When PbZrO4 (space group P2/c) is calculated with GGA-PBEsol, the volume is 13.1 Å³ per atom.

We ran r²SCAN on ZrSnO4 (space group P2/c) and found that its volume is 12.2 Å³ per atom.

When SrMg2Ga2N4 (space group Cm) is calculated with r²SCAN, the volume is 12.8 Å³ per atom.

When BaPo (space group Fm-3m) is calculated with r²SCAN+rVV10, the volume is 45.6 Å³ per atom.

We ran r²SCAN on BiCu3Se4 (space group I-42m) and found that its volume is 23.3 Å³ per atom.

When cubic CsK2Sb is calculated with r²SCAN+rVV10, the volume is 39.0 Å³ per atom.

When LiMo2(PO4)3 (space group C2) is calculated with r²SCAN+U, the volume is 13.0 Å³ per atom.

When Ca4H6O (space group P4_2/nmc) is calculated with HSE, the volume is 14.4 Å³ per atom.

We ran r²SCAN on tetragonal SrSnO3 and found that its volume is 13.2 Å³ per atom. Experiment gives SrSnO3 (Pnma) a volume of 13.13 Å³/atom (diffraction).

We ran r²SCAN on LaIr2 (space group Fd-3m) and found that its volume is 19.0 Å³ per atom. When it is measured, the volume is 18.92 Å³/atom (diffraction).

When Heusler Co2MnSb (space group Fm-3m) is calculated with r²SCAN, the volume is 13.3 Å³ per atom.

We ran HSE on LaAs2 (space group P2_1/c) and found that its volume is 25.1 Å³ per atom. When LaAs2 (Cc) is measured, the volume is 24.90 Å³/atom (295 K, diffraction).